N3 Nb2 V1 [P-6m2] by r2SCAN → formation energy -1.30 eV atom⁻¹
Bi1 C3 Pd5 [P-3] by r2SCAN → formation energy -0.05 eV atom⁻¹
In2 N4 W1 [R-3] by r2SCAN → formation energy -0.20 eV atom⁻¹
W2S5 [P3] by r2SCAN+rVV10 → formation energy -0.77 eV atom⁻¹
Al1 In1 Se2 [I-42d] by r2SCAN+rVV10 → formation energy -0.70 eV atom⁻¹
As1 Mg1 Na1 [P4/nmm] by r2SCAN → formation energy -0.79 eV atom⁻¹
Cd4 S2 Se1 Te1 [I-42m] by r2SCAN+rVV10 → formation energy -0.68 eV atom⁻¹
Cd3 Hg1 Te4 [P-43m] by r2SCAN+rVV10 → formation energy -0.42 eV atom⁻¹
Fe2CuAuP2 [Cm] by r2SCAN+rVV10 → formation energy -0.22 eV atom⁻¹
Cu4 In1 Y1 [P6_3mc] by r2SCAN → formation energy -0.28 eV atom⁻¹
Ca2TaO4 [Pnnm], no spin by r2SCAN → formation energy -3.12 eV atom⁻¹
Co7Ir [Fm-3m] by r2SCAN → formation energy 0.01 eV atom⁻¹
Mn2VF6 [P-31m] by r2SCAN+U → formation energy -2.93 eV atom⁻¹
BaFe2TiO6 [Cm] by r2SCAN+U → formation energy -2.48 eV atom⁻¹
Bi2 Sn3 [R-3m] by r2SCAN+rVV10 → formation energy 0.07 eV atom⁻¹
FeGaO3 [Cm] by r2SCAN+U → formation energy -1.90 eV atom⁻¹
Be4Sn5As4 [F-43m] by r2SCAN → formation energy 0.69 eV atom⁻¹
TiPtCu2 [P42/mnm] by r2SCAN → formation energy -0.54 eV atom⁻¹
Bi1 Ga3 O6 [Pnma] by r2SCAN+rVV10 → formation energy -1.90 eV atom⁻¹
MgNb2O6 [Pbcn], no spin by r2SCAN → formation energy -2.95 eV atom⁻¹; vs experiment: MgNb2O6 (Pbcn): formation enthalpy = -2576 kJ/mol (powder, DSC heat of reaction of MgO with Nb2O5)
Mn2 O5 Y2 [C2/m] by r2SCAN+U → formation energy -3.00 eV atom⁻¹
Bi2 O3 [Ama2], spin-unpolarized by r2SCAN → formation energy -1.23 eV atom⁻¹; vs experiment: Bi2 O3 (P21/c): formation enthalpy = -137.1 kcal/mol (291 K)
B8 Cr5 Ta4 [I4/m] by r2SCAN → formation energy -0.49 eV atom⁻¹
B1 S3 Sb1 Se1 [P2_1/c] by r2SCAN+rVV10 → formation energy -0.32 eV atom⁻¹
B3 Cr1 Fe3 [Pnma] by r2SCAN → formation energy -0.26 eV atom⁻¹
Ir2 Pt1 Ru1 W1 [Cm] by r2SCAN → formation energy -0.15 eV atom⁻¹
Bi1 In3 Te6 [P2_1/m] by r2SCAN+rVV10 → formation energy -0.36 eV atom⁻¹
Mn1 N4 Ti3 [Pm-3m] by PBEsol → formation energy -1.52 eV atom⁻¹
C20H18O2N4 [C2/m] by HSE06+D3 → formation energy 0.08 eV atom⁻¹
Se1 Ta1 [R-3m] by vdW-DF-cx → formation energy -0.59 eV atom⁻¹
Cu2 Hf17 Pd6 [I4/mmm] by PBEsol → formation energy -0.41 eV atom⁻¹
C1 Cl6 Ho1 [C2/m] by r2SCAN+rVV10 → formation energy -1.48 eV atom⁻¹